{"formula": "MnNaSe4V2", "sg": "R-3m", "xc": "r²SCAN", "largest site-resolved magnetic moment [Bohr magnetons]": 4.33, "net magnetization [T]": 0.00, "magnitude of the spin polarisation P at the Fermi energy [%]": 100, "energy change from FM to the most stable non-FM ordering [meV per magnetic atom]": -56}
{"formula": "Mn5Rb2S6", "sg": "Cm", "xc": "r²SCAN", "largest site-resolved magnetic moment [Bohr magnetons]": 3.99, "net magnetization [T]": 0.00, "energy change from FM to the most stable non-FM ordering [meV per magnetic atom]": -348}
{"formula": "AgMn4O8", "sg": "I4/m", "xc": "r²SCAN+U", "largest site-resolved magnetic moment [Bohr magnetons]": 2.92, "net magnetization [T]": 1.10, "magnitude of the spin polarisation P at the Fermi energy [%]": 100, "energy change from FM to the most stable non-FM ordering [meV per magnetic atom]": 26}
{"formula": "B2MnW", "sg": "Amm2", "xc": "r²SCAN", "largest site-resolved magnetic moment [Bohr magnetons]": 2.60, "net magnetization [T]": 0.00, "magnitude of the spin polarisation P at the Fermi energy [%]": 0.0, "energy change from FM to the most stable non-FM ordering [meV per magnetic atom]": -53}
{"formula": "CoF2", "sg": "C2/m", "xc": "r²SCAN+U", "largest site-resolved magnetic moment [Bohr magnetons]": 2.65, "net magnetization [T]": 0.00, "energy change from FM to the most stable non-FM ordering [meV per magnetic atom]": -11.8, "expt.": "CoF2 (P42/mnm): ordered moment = 2.57 μB (for Co, at a low temperature)"}
{"formula": "Cu3O12Tc4", "sg": "Im-3", "xc": "r²SCAN", "largest site-resolved magnetic moment [Bohr magnetons]": 1.38, "net magnetization [T]": 0.07, "magnitude of the spin polarisation P at the Fermi energy [%]": 35}
{"formula": "BaNiO3Rb", "sg": "C2/m", "xc": "r²SCAN+U", "largest site-resolved magnetic moment [Bohr magnetons]": 1.80, "net magnetization [T]": 0.00, "energy change from FM to the most stable non-FM ordering [meV per magnetic atom]": -222}
{"formula": "CrH3", "sg": "Pm-3n", "xc": "PBE", "largest site-resolved magnetic moment [Bohr magnetons]": 1.81, "net magnetization [T]": 1.23, "magnitude of the spin polarisation P at the Fermi energy [%]": 17, "energy change from FM to the most stable non-FM ordering [meV per magnetic atom]": 118}
{"formula": "Sc3Ta5V16", "sg": "P-43m", "xc": "r²SCAN", "largest site-resolved magnetic moment [Bohr magnetons]": 0.99, "net magnetization [T]": 0.27, "magnitude of the spin polarisation P at the Fermi energy [%]": 34, "energy change from FM to the most stable non-FM ordering [meV per magnetic atom]": 50}
{"formula": "quadruple perovskite Cu3Fe4O12Y", "sg": "Im-3", "xc": "r²SCAN", "largest site-resolved magnetic moment [Bohr magnetons]": 3.35, "net magnetization [T]": 0.84, "magnitude of the spin polarisation P at the Fermi energy [%]": 83, "energy change from FM to the most stable non-FM ordering [meV per magnetic atom]": 17}
{"formula": "Br2IMo", "sg": "Cmcm", "xc": "r²SCAN+U+rVV10", "largest site-resolved magnetic moment [Bohr magnetons]": 2.27, "net magnetization [T]": 0.00, "energy change from FM to the most stable non-FM ordering [meV per magnetic atom]": -114}
{"formula": "Ti2Fe2Co2InSn", "sg": "R-3m", "xc": "r²SCAN", "largest site-resolved magnetic moment [Bohr magnetons]": 2.12, "energy change from FM to the most stable non-FM ordering [meV per magnetic atom]": -59.5}
{"formula": "CrNiS2", "sg": "R3m", "xc": "r²SCAN+rVV10", "largest site-resolved magnetic moment [Bohr magnetons]": 2.75, "net magnetization [T]": 0.40, "magnitude of the spin polarisation P at the Fermi energy [%]": 74, "energy change from FM to the most stable non-FM ordering [meV per magnetic atom]": 22}
{"formula": "BiCrO3", "sg": "Pna21", "xc": "r²SCAN+U", "largest site-resolved magnetic moment [Bohr magnetons]": 2.41, "net magnetization [T]": 0.00, "energy change from FM to the most stable non-FM ordering [meV per magnetic atom]": -25, "expt.": "BiCrO3 (C2/c): saturation moment per atom = 0.01 μB (in a saturating field, approximate weak net moment of antiferromagnet, below 120 K); BiCrO3 (monoclinic distorted perovskite, C2/c): ordered moment = 2.55 μB (powder, for Cr, neutron diffraction)"}
{"formula": "Cs4Cu3O12Se4", "sg": "P-1", "xc": "r²SCAN+rVV10", "remark": "the magnetic order is undecided", "largest site-resolved magnetic moment [Bohr magnetons]": 0.62, "net magnetization [T]": 0.02, "energy change from FM to the most stable non-FM ordering [meV per magnetic atom]": 0.0}
{"formula": "Fe2V2O5F3", "sg": "Pm", "xc": "r²SCAN+U", "largest site-resolved magnetic moment [Bohr magnetons]": 3.69, "net magnetization [T]": 0.00, "energy change from FM to the most stable non-FM ordering [meV per magnetic atom]": -36}
{"formula": "As2CeLi2Pt2", "sg": "R-3m", "xc": "r²SCAN", "largest site-resolved magnetic moment [Bohr magnetons]": 0.91, "net magnetization [T]": 0.08, "magnitude of the spin polarisation P at the Fermi energy [%]": 64, "energy change from FM to the most stable non-FM ordering [meV per magnetic atom]": 13}
{"formula": "wurtzite MnTe", "sg": "P63mc", "xc": "r²SCAN", "largest site-resolved magnetic moment [Bohr magnetons]": 4.37, "net magnetization [T]": 0.00, "energy change from FM to the most stable non-FM ordering [meV per magnetic atom]": -91, "expt.": "MnTe (NiAs type, P63/mmc): ordered moment = 5 μB (for Mn)"}
{"formula": "CaMnO3", "sg": "R-3", "xc": "r²SCAN+rVV10", "largest site-resolved magnetic moment [Bohr magnetons]": 2.50, "net magnetization [T]": 0.00, "energy change from FM to the most stable non-FM ordering [meV per magnetic atom]": -40.3, "expt.": "CaMnO3 (perovskite, Pnma): ordered moment = 2.7 μB (for Mn, 97% of Mn as Mn4+)"}
{"formula": "MoO3Sc", "sg": "R32", "xc": "r²SCAN+U", "largest site-resolved magnetic moment [Bohr magnetons]": 1.75, "net magnetization [T]": 0.00}
{"formula": "mullite-type Al2Bi2Fe2O9", "xc": "r²SCAN", "largest site-resolved magnetic moment [Bohr magnetons]": 3.87, "net magnetization [T]": 0.00, "energy change from FM to the most stable non-FM ordering [meV per magnetic atom]": -35}
{"formula": "AsCCr3", "sg": "Cmcm", "xc": "r²SCAN", "largest site-resolved magnetic moment [Bohr magnetons]": 2.52, "net magnetization [T]": 0.55, "magnitude of the spin polarisation P at the Fermi energy [%]": 79, "energy change from FM to the most stable non-FM ordering [meV per magnetic atom]": -149}
{"formula": "Co3ReZr2", "sg": "C2/m", "xc": "r²SCAN", "largest site-resolved magnetic moment [Bohr magnetons]": 1.54, "net magnetization [T]": 0.20, "magnitude of the spin polarisation P at the Fermi energy [%]": 7, "energy change from FM to the most stable non-FM ordering [meV per magnetic atom]": -5}
{"formula": "Na3Ni4Se8", "sg": "R-3m", "xc": "r²SCAN+rVV10", "largest site-resolved magnetic moment [Bohr magnetons]": 0.84, "net magnetization [T]": 0.11, "magnitude of the spin polarisation P at the Fermi energy [%]": 92, "energy change from FM to the most stable non-FM ordering [meV per magnetic atom]": 8}
{"formula": "Co2FeV", "sg": "Fm-3m", "xc": "r²SCAN", "largest site-resolved magnetic moment [Bohr magnetons]": 3.13, "net magnetization [T]": 1.64, "magnitude of the spin polarisation P at the Fermi energy [%]": 41, "energy change from FM to the most stable non-FM ordering [meV per magnetic atom]": 119}
{"formula": "Be2MnO3", "sg": "Cmc21", "xc": "r²SCAN", "largest site-resolved magnetic moment [Bohr magnetons]": 4.01, "net magnetization [T]": 0.00, "energy change from FM to the most stable non-FM ordering [meV per magnetic atom]": -89}
{"formula": "HfK2O6Rh", "sg": "Fm-3m", "xc": "r²SCAN", "largest site-resolved magnetic moment [Bohr magnetons]": 1.07, "net magnetization [T]": 0.00, "magnitude of the spin polarisation P at the Fermi energy [%]": 0.0, "energy change from FM to the most stable non-FM ordering [meV per magnetic atom]": -72.6}
{"formula": "MnN3Sr3", "sg": "P63/m", "xc": "r²SCAN", "largest site-resolved magnetic moment [Bohr magnetons]": 1.27, "magnitude of the spin polarisation P at the Fermi energy [%]": 0.0}
{"formula": "AcBrCo", "sg": "P-3m1", "xc": "r²SCAN+rVV10", "remark": "the magnetic order is undecided", "largest site-resolved magnetic moment [Bohr magnetons]": 1.73, "net magnetization [T]": 0.16, "magnitude of the spin polarisation P at the Fermi energy [%]": 39, "energy change from FM to the most stable non-FM ordering [meV per magnetic atom]": 0.0}
{"formula": "BaF4Mn", "sg": "Cmc21", "xc": "r²SCAN+rVV10", "largest site-resolved magnetic moment [Bohr magnetons]": 4.15, "net magnetization [T]": 0.00, "energy change from FM to the most stable non-FM ordering [meV per magnetic atom]": -26, "expt.": "ordered moment = 4.8 μB (for Mn, neutron diffraction)"}
{"formula": "Cl6Cu2Pd", "sg": "P-31m", "xc": "r²SCAN", "largest site-resolved magnetic moment [Bohr magnetons]": 0.40, "net magnetization [T]": 0.00, "magnitude of the spin polarisation P at the Fermi energy [%]": 98}
{"formula": "Mn2PtAl2", "sg": "C2/m", "xc": "r²SCAN+rVV10", "largest site-resolved magnetic moment [Bohr magnetons]": 3.35, "net magnetization [T]": 0.00, "magnitude of the spin polarisation P at the Fermi energy [%]": 0.0, "energy change from FM to the most stable non-FM ordering [meV per magnetic atom]": -55}